## Zn₂TeS (P4̄m2, #115)
Stillinger-Weber (force field) results
atomic volume: 24.2 Å3/atom

## NbWSe4 (Cm)
PBE+D3(BJ) results
atomic volume: 20.2 Å3/atom

## Ti2SiGe (P2/m)
DFT-PBE results
atomic volume: 15.4 Å3/atom

## C (Fd-3m)
DFT-PBE results
atomic volume: 5.7 Å3/atom
lab value: volume = 5.67 Å³/atom (293 K, diffraction)

## AgPtNi2Cd3Sn3 (Pm)
DFT-PBE results
atomic volume: 20.0 Å3/atom

## Th2CeO6 (Immm)
SevenNet-l3i5 (machine-learned potential) results
atomic volume: 14.4 Å3/atom

## YSeH (P6̄m2, #187)
PET-MAD-S 1.6 (machine-learned potential) results
atomic volume: 16.7 Å3/atom

## WMoSi4 (P4/mmm)
PET-MAD-S 1.6 (machine-learned potential) results
atomic volume: 13.3 Å3/atom

## Ta₂AsP (Imm2, #44)
PET-OMat-S (machine-learned potential) results
atomic volume: 16.7 Å3/atom

## Na₂Ag₂SeTe (P4mm, #99)
PET-MAD-S 1.6 (machine-learned potential) results
atomic volume: 23.8 Å3/atom

## B1 NaBr
DFT-PBEsol results
atomic volume: 26.1 Å3/atom
lab value: volume = 26.65 Å³/atom (305 K, diffraction)

## TaTi₃C₄ (C2/m, #12)
SevenNet-l3i5 (machine-learned potential) results
atomic volume: 10.5 Å3/atom

## Sn2Sc2Te5 (Cm)
PET-MAD-S 1.6 (machine-learned potential) results
atomic volume: 31.8 Å3/atom

## EuS (Fm3̄m, #225)
DFT-PBEsol results
atomic volume: 23.3 Å3/atom
lab value: volume = 26.58 Å³/atom (diffraction)

## GeSi₃ (R3m, #160)
DFT-r2SCAN results
atomic volume: 20.7 Å3/atom

## MnFeAs (P-62m)
DFT-PBE results
atomic volume: 13.1 Å3/atom
lab value: volume = 13.38 Å³/atom (diffraction)

## CoNiGeSi (Pmm2)
SevenNet-0 (machine-learned potential) results
atomic volume: 12.3 Å3/atom

## Ti4CN3 (R-3m)
DFT-PBE results
atomic volume: 9.7 Å3/atom

## V₃NbO₁₀ (Amm2, #38)
DFT-PBE results
atomic volume: 15.2 Å3/atom

## Al₆NP₂As₃ (Cm, #8)
DFT (LDA) results
atomic volume: 19.0 Å3/atom

## GeTiO₃ (R3̄, #148)
SevenNet-0 (machine-learned potential) results
atomic volume: 15.0 Å3/atom

## Sr₂ZrTiO₆ (P4mm, #99)
MACE-MPA-0+D3(BJ) (machine-learned potential) results
atomic volume: 13.4 Å3/atom

## wolframite InTaO4 (P2/c)
DFT-r2SCAN results
atomic volume: 12.1 Å3/atom
lab value: volume = 11.98 Å³/atom (diffraction)

## TaW₃S₈ (Cm, #8)
r2SCAN+rVV10 results
atomic volume: 18.3 Å3/atom

## TiWS₄ (Cm, #8)
r2SCAN+D3(BJ) results
atomic volume: 18.4 Å3/atom

## Sc₄InAl₃N₈ (P2/m, #10)
DFT-PBEsol results
atomic volume: 10.4 Å3/atom

## SiGeO₄ (P6₃, #173)
rigid-ion Morse (force field) results
remark: doubtful
atomic volume: 18.9 Å3/atom

## Ta₃CoW₂Mo₃ (R3, #146)
EAM (force field) results
atomic volume: 16.1 Å3/atom

## CdCl₂ (R3̄m, #166)
rev-vdW-DF2 results
atomic volume: 25.2 Å3/atom
lab value: volume = 24.94 Å³/atom (diffraction)

## TiRuGe (P4/nmm)
DFT-PBEsol results
atomic volume: 15.7 Å3/atom

## HfTeS₂ (P2₁/m, #11)
PBE+D3(BJ) results
atomic volume: 22.0 Å3/atom

## TiO₂ (P6₂22, #180)
vdW-DF-cx results
atomic volume: 19.4 Å3/atom
lab value: TiO2 (P42/mnm): volume = 10.41 Å³/atom (diffraction)